First-principles data

Within M06-2X, K2Sn2Se5S (P1) is found to have a computed band gap E$_g$ of 4.48 eV.
trigonal barium metatantalate (P$\bar{3}$1m) (+1.6% biaxial strain parallel to (0001)) was studied in DD-r2SCANH, where its computed band gap E$_g$ equals 6.70 eV. When unstrained BaTa2O6 (orthorhombic) is measured, the band gap is 4.1 eV.
orthorhombic LaPd$_4$Zn (Cmmm) was studied in HISS, where its computed band gap E$_g$ equals 0.00 eV.
tetragonal InAl$_2$P$_2$As (I$\bar{4}$m2) (-4.5% biaxial strain parallel to (110)) was studied in HSE03, where its computed band gap E$_g$ equals 1.59 eV.
Within PBEsol+SOC, tetragonal YRh$_2$PtB (P4/mmm) is found to have a computed band gap E$_g$ of 0.00 eV.
zinc-blende aluminum antimonide (-1.2% biaxial strain parallel to (001)) was studied in hybrid DFT (HSE06), where its computed band gap E$_g$ equals 1.68 eV. Measurements on unstrained AlSb (sphalerite, F-43m) find a band gap of 1.6 eV (298 K).
rhombohedral Pb$_8$SSe$_3$Te$_4$ (R$\bar{3}$m) was studied in rev-vdW-DF2, where its computed band gap E$_g$ equals 0.63 eV.
cubic germanium selenide was studied in SCAN, where its computed band gap E$_g$ equals 0.00 eV. Experiment gives GeSe (orthorhombic distorted rocksalt, Pnma) a band gap of 1.1 eV.
Within hybrid DFT (HSE06), Mn2B (I4/mcm) (+1% biaxial strain in the (100) plane) is found to have a computed band gap E$_g$ of 0.00 eV. In the lab, unstrained Mn2B (phase not stated) shows a band gap of 0 eV (a metal, no gap).
Within hybrid DFT (HSE06), orthorhombic Al$_2$BAs$_3$ (Imm2) (+0.5% biaxial strain parallel to (100)) is found to have a computed band gap E$_g$ of 1.43 eV.
sulvanite-type copper niobium sulfide was studied in hybrid DFT (HSE06), where its computed band gap E$_g$ equals 2.65 eV.
rhombohedral BeHgMg$_2$S$_4$ (R3m) was studied in B3LYP, where its computed band gap E$_g$ equals 2.56 eV.
CuAu-ordered copper aluminum diselenide was studied in sX-LDA, where its computed band gap E$_g$ equals 1.88 eV. Measurements on CuAlSe2 (I-42d) find a band gap of 2.67 eV (295 K).
orthorhombic indium antimonide (Cmcm) (+1.2% biaxial strain parallel to (010)) was studied in r2SCAN-L, where its computed band gap E$_g$ equals 0.00 eV. As measured, unstrained InSb (zincblende, F-43m) has a band gap of 0.17 eV (300 K).
K6Cd3O (C2/m) was studied in rev-vdW-DF2, where its computed band gap E$_g$ equals 0.00 eV.
trigonal mercuric chloride (P3m1) (keeping the HgBr$_2$ lattice) was studied in DD-r2SCANH, where its computed band gap E$_g$ equals 4.54 eV. Measurements on unstrained HgCl2 (Pnma) find a band gap of 4.4 eV.
Within hybrid DFT (HSE06), half-Heusler TaIrGe (+1% biaxial strain parallel to (110)) is found to have a computed band gap E$_g$ of 1.60 eV. Experimentally, unstrained TaIrGe (cubic half-Heusler (LiAlSi-type), F-43m) has a band gap of 1.64 eV (ceramic, 300 K, UV-vis diffuse reflectance).
hexagonal Au$_3$Ni (P6$_3$/mmc) was studied in vdW-DF3-opt1, where its computed band gap E$_g$ equals 0.00 eV.
Within hybrid DFT (HSE06), ZrAuLi (I4mm) (on the lattice of ZrAuCu) is found to have a computed band gap E$_g$ of 0.00 eV.
Within MS-B86bl, tetragonal titanium orthosilicate (I$\bar{4}$) (-1.5% biaxial strain parallel to (001)) is found to have a computed band gap E$_g$ of 4.44 eV.
YScInN3 (P3m1) was studied in hybrid DFT (HSE06), where its computed band gap E$_g$ equals 2.20 eV.
Within HSE06+D3(BJ), rhombohedral zirconia (R$\bar{3}$m) is found to have a computed band gap E$_g$ of 5.51 eV. Experiment gives ZrO2 (phase not stated) a band gap of 5.8 eV.
monoclinic Y$_{10}$PN (P2/m) (+1% biaxial strain parallel to (001)) was studied in DFT-PBEsol, where its computed band gap E$_g$ equals 0.00 eV.
Within vdW-DF-cx, monoclinic TaPtSe$_3$Te (Cm) (-1.2% biaxial strain parallel to (100)) is found to have a computed band gap E$_g$ of 0.00 eV.